First-principles data

wurtzite gallium(III) nitride by MACE-MPA-0 (machine-learned potential) => shear modulus (VRH average) 102.0 GPa, modulus of elasticity (Hill average) 251.1 GPa, second-order elastic constant C<sub>11</sub> 309.8 GPa, second-order elastic constant C<sub>12</sub> 102.9 GPa, second-order elastic constant C<sub>13</sub> 56.24 GPa, second-order elastic constant C<sub>33</sub> 346.5 GPa [lab value: shear modulus 120 GPa (isotropic average), Young's modulus 305 GPa (hexagonal, Voigt average of measured single-crystal stiffnesses), C11 390 GPa (wurtzite), C12 145 GPa (298 K), C13 106 GPa (wurtzite), C33 398 GPa (single crystal, 300 K)]
rhombohedral Cd1 Pb1 S1 Se1 [R3m], on the lattice of MgPbSSe by DFT (PBEsol) (remark: without LO-TO splitting) => highest-frequency Γ mode without LO–TO splitting 217 cm⁻¹
monoclinic Cu2 In2 S1 Se3 [C2], +1.6% uniaxial strain along [010] by WC => cell volume per atom 23.9 Å³/atom
zinc-blende GaAs [F-43m], -4.5% uniaxial strain along [111] by revPBE => calculated VBM–CBM gap 0.18 eV [lab value: unstrained GaAs (zincblende, F-43m): band gap 1.43 eV]
rhombohedral iron tin germanide Fe<sub>3</sub>SnGe [R3m], -2.25% biaxial strain in the (0001) plane by DFT (PBE) => cell volume per atom 14.5 Å³/atom
trigonal C2 Nb1 Si1 [P3m1] by DFT (PBE) => mass density 4.852 g/cm3, avg. NN distance r<sub>NN</sub> 1.973 Å, a-axis length 3.233 Å, c 10.97 Å, average distance from the Nb site to its 4 nearest neighbors 2.076 Å
cubic CaVO<sub>3</sub>, at 6 GPa by DFT (LDA) (remark: doubtful) => magnetization M 0.00 μB per atom
orthorhombic Sb<sub>2</sub>Te<sub>3</sub> (antimony(III) telluride) [Pnma] by PBE+D3(BJ) => a-axis length 12.49 Å, cell length b 4.217 Å, c 12.02 Å, mass density 6.572 g/cm3, avg. NN distance r<sub>NN</sub> 2.911 Å [lab value: Sb2Te3 (R-3m): density 6.29 g/cm³ (solid at its melting point)]
tetragonal copper indium gallium selenide Cu<sub>2</sub>InGaSe<sub>4</sub> [I-4], +3% biaxial strain in the (100) plane by DFT (PBEsol) => cell volume per atom 23.3 Å³/atom
Lu2ZnS4 [Fd-3m] by DFT (PBE) (remark: without LO-TO splitting) => highest-frequency Γ mode without LO–TO splitting 338 cm⁻¹
monoclinic sodium strontium manganese fluoride NaSrMnF<sub>6</sub> [C2/c] by PBE+U => magnetization M 0.44 μB per atom
monoclinic B3 N4 Sb1 [Pm], on the lattice of AlB3N4 by vdW-DF-cx => density of states N(E) averaged over approximately E<sub>F</sub> ± 0.2 eV 0.093 states/eV per atom
orthorhombic sodium lanthanum silicide NaLaSi<sub>4</sub> [Pmmm] by DFT (PBEsol) => cell volume per atom 20.7 Å³/atom
Co [Fm-3m] by DFT (PBE) => second-order elastic constant C<sub>44</sub> 142.6 GPa, max. atomic spin moment m<sub>s</sub> 1.756 Bohr magnetons [lab value: C44 92 GPa (298 K); Co (cubic close-packed (fcc), nanocrystalline, Fm-3m): ordered moment 1.8 μB (film, 21.6 nm, for Co, 300 K, SQUID magnetometry)]
orthorhombic CuBF<sub>4</sub> (copper(I) tetrafluoroborate) [Cmcm] by DFT (PBE) (remark: doubtful) => a-axis length 7.374 Å, cell length b 7.586 Å, average distance from the Cu site to its 8 nearest neighbors 2.706 Å
trigonal strontium magnesium tin hydride SrMg<sub>2</sub>SnH<sub>8</sub> [P-3m1] by DFT (PBE) => calculated direct gap E<sub>g</sub>,dir 1.888 eV
half-Heusler ScNiBi [F-43m], -2.4% biaxial strain in the (001) plane, other dimensions held by DFT (PBEsol) (remark: doubtful: the gap is so narrow that the bands may be crossed or inverted) => calculated VBM–CBM gap 0.13 eV
GeTiO4 [F-43m] by DFT (r2SCAN) => ν (Hill average) 0.405, speed of sound (longitudinal, polycrystalline) 7.963 km/s, transverse elastic wave velocity in the polycrystal 3.187 km/s, Debye temperature from elastic constants 378.2 K
tetragonal C1 N1 Ti2 [P4/mmm], +0.8% uniaxial strain along [100] by GFN1-xTB (tight binding) (remark: without LO-TO splitting) => highest-frequency Γ mode without LO–TO splitting 508 cm⁻¹
PdAu2Cu [P3m1], at 8 GPa by DFT (r2SCAN) (remark: doubtful) => average electron speed at the Fermi level 8.475 10⁵ m/s
cubic CoGe (cobalt monogermanide) [Pm-3m] by CHGNet 0.3.0 (machine-learned potential) => bulk modulus 237 GPa
cubic HfN (hafnium mononitride) [Fm-3m], on the lattice of TiN by MACE-MPA-0 (machine-learned potential) => shear modulus (VRH average) 227.2 GPa, modulus of elasticity (Hill average) 602.4 GPa, second-order elastic constant C<sub>11</sub> 1151 GPa, second-order elastic constant C<sub>12</sub> 287.9 GPa, second-order elastic constant C<sub>44</sub> 143.4 GPa, ν (Hill average) 0.326 [lab value: unstrained HfN (NaCl type, Fm-3m): Young's modulus 464 GPa; unstrained HfN (cubic, Fm-3m): shear modulus 202 GPa, Poisson's ratio 0.25]
Ti4Co5Pt [P4/mmm], +3% biaxial strain in the (001) plane by DFT (PBEsol) => calculated VBM–CBM gap 0.00 eV
SnO (stannous oxide), ultrathin sheet, +4.8% uniaxial strain along a shortest lattice vector by DFT (PBE) => minimum optical phonon frequency ω<sub>min</sub> at the Γ point (imaginary modes negative) 99.88 cm⁻¹